Cu11Sb3 (Amm2): theory against experiment

Volume: calculated: DFT (r2SCAN) 13.98 Å³/atom | expt.: 13.92 Å³/atom (diffraction)